DFT results

## AgCoF5 (#15)
r²SCAN+U results
K0: 35 GPa

## VMn4B3 (#140)
r2SCAN results
K0: 210 GPa

## titanium(IV) oxide (#86)
r2SCAN results
K0: 43 GPa
measured: TiO2 (rutile, P42/mnm): bulk modulus 210.6 GPa (298 K, Reuss value from single-crystal elastic constants)

## ZnAu2GeS4 (#82)
r2SCAN results
K0: 51 GPa

## Bi (I41/amd)
PBEsol results
K0: 55 GPa
measured: Bi (R-3m): bulk modulus 31.3 GPa (cast)

## Pb2Sb (P-3m1), no spin
r²SCAN+rVV10 results
K0: 42 GPa

## Mn3OsB (#99)
r2SCAN results
K0: 144 GPa

## CaV2O6 (Cmce)
r²SCAN+rVV10 results
K0: 35 GPa
measured: CaV2O6 (C2/m): bulk modulus 49.1 GPa (powder, high-pressure synchrotron X-ray diffraction)

## YCr2SiC (#63)
r2SCAN results
K0: 114 GPa

## alpha-aluminum(III) oxide (#167)
r2SCAN results
K0: 256 GPa
measured: bulk modulus 239 GPa (powder, X-ray diffraction under hydrostatic compression)

## CrRu4Ga3 (#139)
PBEsol results
K0: 243 GPa

## VSe2 (Pa-3)
r²SCAN+D4 results
K0: 80 GPa
measured: VSe2 (1T trigonal, P-3m1): bulk modulus 46.5 GPa (300 K, high-pressure powder x-ray diffraction)

## CoPd17Si9 (Amm2)
r2SCAN results
K0: 188 GPa

## Li2TlBi (#194)
r²SCAN+rVV10 results
K0: 33 GPa

## lithium iodide (#225)
r2SCAN results
K0: 21 GPa
measured: bulk modulus 16.8 GPa (isothermal, static compression)

## MnFePd2 (#65)
r2SCAN results
K0: 154 GPa

## Na2TeI6 (#163)
r²SCAN+rVV10 results
K0: 12 GPa

## Ni2AlO4 (#212)
r2SCAN results
K0: 220 GPa

## SrSn2As2 (#166)
PBEsol results
K0: 48 GPa

## Ag4TeO5 (I4/m)
r2SCAN results
K0: 93 GPa

## LaCrC2 (#194)
r2SCAN results
K0: 123 GPa

## Cr6PdGa4 (#139)
r2SCAN results
K0: 73 GPa

## CoPd3Zn4 (#139)
r2SCAN results
K0: 152 GPa

## Nb2VS4 (#59)
r²SCAN+rVV10 results
K0: 108 GPa